First-principles data

We ran vdW-DF-C09 on SnAl<sub>2</sub>MgO<sub>6</sub> (space group P-3m1) (remark: doubtful: it includes the strain energy of another functional's geometry) and found that its formation energy is -2.63 eV/atom.

We ran DFT-r2SCAN on IrNi6AgAl8 (space group Cmmm) (remark: doubtful: it includes the strain energy of another functional's geometry) and found that its formation energy is -0.64 eV/atom.

In experiments on HfSiO4 (I41/amd), the formation enthalpy is -2050 kJ/mol (powder, 298 K, drop solution calorimetry). When HfSiO4 (space group F-43m) is calculated with DFT (LDA) (remark: doubtful: it includes the strain energy of another functional's geometry), the formation energy is -3.34 eV/atom.

We ran DFT-PBEsol on YSc<sub>2</sub>Se (space group R3m) and found that its formation energy is -0.78 eV/atom.